## CaEu₂Ag₂ in R3̄, rhombohedral
BEEF-vdW results
max. atomic moment: 6.97 μ_B
net magnetization: 1.08 T
absolute DOS spin polarization at E_F: 37 %
energy advantage of parallel spin alignment over the best alternative arrangement: 6 meV per magnetic atom

## Lu3TaV7SiO24 in P1
HSE results
max. atomic moment: 0.73 μ_B
net magnetization: 0.00 T
energy advantage of parallel spin alignment over the best alternative arrangement: -5 meV per magnetic atom

## CsNaUS₃ in Cmcm, orthorhombic
r²SCAN+rVV10 results
max. atomic moment: 1.93 μ_B
net magnetization: 0.00 T
energy advantage of parallel spin alignment over the best alternative arrangement: -5 meV per magnetic atom

## FeAlO3 in R-3
HSE results
max. atomic moment: 3.98 μ_B
net magnetization: 0.00 T
energy advantage of parallel spin alignment over the best alternative arrangement: -10 meV per magnetic atom
experiment: FeAlO3 (orthorhombic, Pna21): saturation moment per atom = 0.08 μB (powder, approximate, spontaneous magnetization per Fe)

## MoAs₂₃Te₂₄Se₂₃Br in P1, triclinic
r²SCAN+rVV10 results
max. atomic moment: 1.99 μ_B
net magnetization: 0.00 T
energy advantage of parallel spin alignment over the best alternative arrangement: -11 meV per magnetic atom

## Fe₂MoSi in Fm3̄m, cubic
r²SCAN results
max. atomic moment: 1.99 μ_B
net magnetization: 0.00 T
absolute DOS spin polarization at E_F: 0.00 %
energy advantage of parallel spin alignment over the best alternative arrangement: -92.3 meV per magnetic atom

## GdZn₆Sn₅Sb₂As₉S in P1, triclinic
r²SCANh results
max. atomic moment: 7.03 μ_B
net magnetization: 0.13 T

## Ba₃RuO₆ in P2₁/c, monoclinic
r²SCAN+rVV10 results
max. atomic moment: 1.04 μ_B
net magnetization: 0.00 T
energy advantage of parallel spin alignment over the best alternative arrangement: -1 meV per magnetic atom

## MoO(PO₄) in P4/n, tetragonal
r²SCAN results
max. atomic moment: 0.40 μ_B
net magnetization: 0.00 T
energy advantage of parallel spin alignment over the best alternative arrangement: -1 meV per magnetic atom

## Co2IrPd7 in P4/mmm
r²SCAN results
max. atomic moment: 2.28 μ_B
net magnetization: 0.63 T
absolute DOS spin polarization at E_F: 64 %
energy advantage of parallel spin alignment over the best alternative arrangement: 15.5 meV per magnetic atom

## FeVO₄ in Cmcm, orthorhombic
HSE results
max. atomic moment: 4.04 μ_B
net magnetization: 0.00 T
energy advantage of parallel spin alignment over the best alternative arrangement: -19 meV per magnetic atom
experiment: FeVO4 (P-1): ordered moment = 4.51 μB (for Fe, the largest of three sites, along the ellipse's major axis, at 2 K, by neutron diffraction)

## FeRh₃ in Pm3̄m, cubic
r²SCAN results
max. atomic moment: 3.36 μ_B
net magnetization: 0.00 T
absolute DOS spin polarization at E_F: 0.00 %
energy advantage of parallel spin alignment over the best alternative arrangement: -17 meV per magnetic atom